## Pb2Ge2Se3Te3 in Cm, (001) biaxial strain, ε = -1.5%
rVV10 results
density of states within about 0.2 eV of the Fermi energy: 0.607 states/eV per atom
strain energy: 1.526 meV per atom
mean in-plane stress σ∥ (positive = tensile): -0.518 GPa

## CoAuCu in P3m1, at 5 GPa
DFT-PBE results
density of states within about 0.2 eV of the Fermi energy: 0.904 states/eV per atom
maximum site-projected spin moment: 1.831 μB

## CoPt2Al in P3m1, at 10 GPa
optB86b-vdW results
density of states within about 0.2 eV of the Fermi energy: 0.967 states/eV per atom
avg. Fermi velocity vF: 3.124 10⁵ m/s
spin polarization around the Fermi energy: -41.01 %
maximum site-projected spin moment: 1.060 μB

## TaNb4N5 in P-6m2, +2.4% biaxial strain in the (11-20) plane
DFT-PBE results
density of states within about 0.2 eV of the Fermi energy: 0.080 states/eV per atom

## TiSeTe, sheet
DFT-r2SCAN results
density of states within about 0.2 eV of the Fermi energy: 0.315 states/eV per atom

## WTi3Si4 in Pm, under 2.5 GPa
DFT-PBE results
density of states within about 0.2 eV of the Fermi energy: 0.569 states/eV per atom

## IrCuAl2 in P63mc, +2.4% strain along [1-100], no Poisson relaxation
DFT-PBEsol results
density of states within about 0.2 eV of the Fermi energy: 0.423 states/eV per atom
strain energy: 6.643 meV per atom
axial stress under uniaxial loading (tensile positive): 5.986 GPa

## Cd3Cu3P4 in P-42m, under 2 GPa
DFT (LDA) results
remark: doubtful
density of states within about 0.2 eV of the Fermi energy: 0.453 states/eV per atom

## Mo2FeB2 in P4/mbm
DFT-PBEsol results
density of states within about 0.2 eV of the Fermi energy: 0.538 states/eV per atom
spin polarization around the Fermi energy: -33.45 %
maximum site-projected spin moment: 1.587 μB

## TiMoTe4, sheet, constrained to the WMoTe4 lattice
rev-vdW-DF2 results
density of states within about 0.2 eV of the Fermi energy: 0.788 states/eV per atom

## MnCoAlSi in F-43m, -0.75% uniaxial strain along [111]
vdW-DF-C09 results
remark: doubtful
density of states within about 0.2 eV of the Fermi energy: 0.745 states/eV per atom

## NiAs-type chromium(II) selenide in P63/mmc
DFT (LDA) results
remark: not the ground state
density of states within about 0.2 eV of the Fermi energy: 0.534 states/eV per atom
avg. Fermi velocity vF: 3.395 10⁵ m/s
spin polarization around the Fermi energy: 41.72 %
maximum site-projected spin moment: 3.981 μB
experiment: ordered moment = 2.9 μB (powder, for Cr, in the basal plane, neutron diffraction)

## GeBiInTe4 in I-4m2, under 8 GPa
DFT-PBE results
remark: doubtful
density of states within about 0.2 eV of the Fermi energy: 0.257 states/eV per atom

## ZrMo3N4 in P2/m
SCAN results
density of states within about 0.2 eV of the Fermi energy: 0.437 states/eV per atom

## Au2As2S3TeSe2 in Cm
PBE+rVV10L results
density of states within about 0.2 eV of the Fermi energy: 0.371 states/eV per atom

## ordered Sn0.3Ge0.6Si0.1 in R3m, (0001) biaxial strain, ε = +1%
DFT (LDA) results
density of states within about 0.2 eV of the Fermi energy: 0.044 states/eV per atom
strain energy: 2.216 meV per atom
mean in-plane stress σ∥ (positive = tensile): 1.346 GPa

## Fe7Co in Im-3m, (001) biaxial strain, ε = -1.2%
DFT-PBEsol results
density of states within about 0.2 eV of the Fermi energy: 0.868 states/eV per atom
spin polarization around the Fermi energy: 28.89 %
maximum site-projected spin moment: 2.332 μB
mean in-plane stress σ∥ (positive = tensile): -3.776 GPa

## Co2NiAl in Pmmm
DFT-PBEsol results
density of states within about 0.2 eV of the Fermi energy: 1.234 states/eV per atom
avg. Fermi velocity vF: 2.037 10⁵ m/s
spin polarization around the Fermi energy: -66.53 %
maximum site-projected spin moment: 1.039 μB
polarization-averaged intraband plasma energy: 4.731 eV
ρ × λ (directional average): 8.044 10⁻¹⁶ Ω m²

## Sr2HfMnO6 in P4/mmm, on the lattice of Sr2HfTiO6
DFT-PBE results
remark: doubtful
density of states within about 0.2 eV of the Fermi energy: 0.183 states/eV per atom
spin polarization around the Fermi energy: 37.37 %

## ordered NiGe0.5Si0.5 in P21/m, uniaxially strained by +2.4% along [100]
DFT-PBEsol results
density of states within about 0.2 eV of the Fermi energy: 0.301 states/eV per atom
axial stress under uniaxial loading (tensile positive): 3.822 GPa

## indium in P63/mmc
DFT-PBE results
density of states within about 0.2 eV of the Fermi energy: 0.480 states/eV per atom
avg. Fermi velocity vF: 11.30 10⁵ m/s

## Zr3NiSi4 in Pm, constrained to the Zr3TiSi4 lattice
DFT (LDA) results
density of states within about 0.2 eV of the Fermi energy: 0.555 states/eV per atom

## HfTaW in Imma
DFT (LDA) results
density of states within about 0.2 eV of the Fermi energy: 1.056 states/eV per atom

## HfZr3C2N2 in Cm
DFT-PBEsol results
density of states within about 0.2 eV of the Fermi energy: 0.258 states/eV per atom

## ordered NbW0.5Mo0.5 in Pmm2
DFT-r2SCAN results
density of states within about 0.2 eV of the Fermi energy: 0.616 states/eV per atom

## tungsten
DFT-PBE results
density of states within about 0.2 eV of the Fermi energy: 0.459 states/eV per atom
avg. Fermi velocity vF: 8.019 10⁵ m/s
Voigt–Reuss–Hill shear modulus: 148.5 GPa
Hill-averaged Young's modulus: 383.1 GPa
C11: 513.8 GPa
C12: 198.7 GPa
experiment: shear modulus = 152 GPa (bcc), Young's modulus = 406 GPa, C11 = 523 GPa (single crystal, 293 K), C12 = 206 GPa (single crystal)

## SrCaAl2O6 in P4/mmm, under 3 GPa
DFT-PBE results
density of states within about 0.2 eV of the Fermi energy: 0.636 states/eV per atom

## ZnSiTe3, sheet
DFT-r2SCAN results
density of states within about 0.2 eV of the Fermi energy: 0.315 states/eV per atom

## AgCuAu in I4mm
DFT-PBEsol results
density of states within about 0.2 eV of the Fermi energy: 0.298 states/eV per atom

## ordered ReSe1.5Te0.5 in P3m1
PBE+D3(BJ) results
density of states within about 0.2 eV of the Fermi energy: 0.792 states/eV per atom
spin polarization around the Fermi energy: 16.95 %
maximum site-projected spin moment: 0.381 μB

## AuAg3 in R-3m
DFT-PBE results
density of states within about 0.2 eV of the Fermi energy: 0.254 states/eV per atom
avg. Fermi velocity vF: 13.34 10⁵ m/s

## VTaSi2 in Pmmm
AM05 results
density of states within about 0.2 eV of the Fermi energy: 0.580 states/eV per atom
avg. Fermi velocity vF: 5.320 10⁵ m/s